{"formula": "NaRhTe2", "sg": "R-3m, No. 166", "xc": "RPA@r²SCAN", "formation energy from the elements [eV per atom]": -0.66}
{"formula": "Au2CuSn", "sg": "P4/mmm, No. 123", "xc": "HSE06 hybrid DFT", "formation energy from the elements [eV per atom]": -0.02}
{"formula": "Al2B3P4Sb", "sg": "R3m, No. 160", "xc": "PET-OMAD-S (machine-learned potential)", "remark": "without LO-TO splitting", "ω_max(Γ) [1/cm]": 742}
{"formula": "Al4Ga", "sg": "I4/m, No. 87", "xc": "r2SCAN meta-GGA", "volume [Å³/atom]": 16.1}
{"formula": "NaCdIrH6", "sg": "F-43m, No. 216", "case": "under 7.5 GPa", "xc": "HSE06 hybrid DFT", "lowest optical-branch frequency at the BZ center (negative for an imaginary mode) [1/cm]": 98.67}
{"formula": "Ti2RhPt", "sg": "P4/mmm, No. 123", "xc": "GAM", "DOS within ~0.4 eV of E_F [states/eV per atom]": 1.159}
{"formula": "LiInS2", "sg": "R-3m, No. 166", "xc": "DFT (PBEsol)", "K_0 [GPa]": 54}
{"formula": "Sr2Zn3Al5", "sg": "P-4m2", "xc": "DFT (PBEsol)", "K_0 [GPa]": 59}
{"formula": "BaAlP2O8", "sg": "P-3m1, No. 164", "xc": "DFT-LDA", "DOS within ~0.4 eV of E_F [states/eV per atom]": 0.480}
{"formula": "Mg4Rh2SnGe", "sg": "P-6m2, No. 187", "xc": "optB88-vdW", "remark": "doubtful: it includes the strain energy of another functional's geometry", "formation energy from the elements [eV per atom]": -0.43}
{"formula": "ScV3Ru4", "sg": "P4/mmm, No. 123", "xc": "MACE-MPA-0 (machine-learned potential)", "Voigt–Reuss–Hill shear modulus [GPa]": 90.34, "VRH Young's modulus [GPa]": 239.1, "C11 [GPa]": 353.4, "C12 [GPa]": 166.1, "C13 [GPa]": 166.3, "C33 [GPa]": 327.9}
{"formula": "Mg2Y", "sg": "I4/mmm, No. 139", "xc": "MACE-MPA-0 (machine-learned potential)", "volume [Å³/atom]": 26.0, "lab value": "Mg2Y (P63/mmc): volume 25.65 Å³/atom (diffraction)"}
{"formula": "In4S4TeSe", "sg": "Imm2", "case": "+3% shear strain between [010] and [001]", "xc": "DFT-LDA", "elastic strain energy [meV atom⁻¹]": 1.132, "τ [GPa]": 0.416}
{"formula": "Rb2LiTeH", "sg": "P4/mmm", "xc": "HSE06 hybrid DFT", "calculated electronic band gap [eV]": 1.38}
{"formula": "K2CaCdBi2", "sg": "P-4m2, No. 115", "xc": "PET-OMat-S (machine-learned potential)", "K_0 [GPa]": 17}
{"formula": "MoRu", "sg": "P4/nmm, No. 129", "xc": "DFT (PBEsol)", "remark": "doubtful", "ħω_p,c [eV]": 4.146, "ρλ product along [001] [10⁻¹⁶ Ω m²]": 11.20}
{"formula": "HfZrO4", "sg": "I-4m2, No. 119", "xc": "DFT (PBEsol)", "formation energy from the elements [eV per atom]": -3.50}
{"formula": "CdCN2", "sg": "R-3m, No. 166", "case": "-1% equibiaxial strain in (0001)", "xc": "DFT (PBEsol)", "lowest optical-branch frequency at the BZ center (negative for an imaginary mode) [1/cm]": 194.2, "direction-averaged optical dielectric constant": 4.636, "mean long-wavelength refractive index": 2.153, "optical anisotropy Δn (n_e − n_o)": 0.747}
{"formula": "Zr3MoPt2Si3", "sg": "Amm2, No. 38", "xc": "r2SCAN meta-GGA", "crystallographic density D_x [g/cc]": 9.433, "average nearest-neighbor distance [angstrom]": 2.599, "length of lattice vector a [angstrom]": 3.821, "cell parameter along the b axis [angstrom]": 11.44, "cell parameter along the c axis [angstrom]": 6.798, "mean Pt-site bond distance (CN = 12) [angstrom]": 2.855}
{"formula": "Cu6As2O6SeS", "sg": "R3", "xc": "r2SCAN meta-GGA", "calculated electronic band gap [eV]": 0.00}
{"formula": "YScGe2O7", "sg": "C2", "case": "-2.4% biaxial strain in the (001) plane", "xc": "HSE06 hybrid DFT", "largest O–ligand distance in the first coordination shell [angstrom]": 1.750, "lattice strain Δd/d_0 of the (001) planes [%]": 2.524}
{"formula": "MnMo2Al3", "sg": "Cmmm", "xc": "MS1", "remark": "not the ground state", "DOS within ~0.4 eV of E_F [states/eV per atom]": 0.631, "maximum local spin moment [Bohr magnetons]": 2.552}
{"formula": "MgCN2", "sg": "R-3m, No. 166", "xc": "mBEEF", "volume [Å³/atom]": 10.9}
{"formula": "LiIn2PS2", "sg": "I-4m2, No. 119", "xc": "DFT (PBEsol)", "CBM effective mass [mₑ]": 0.15}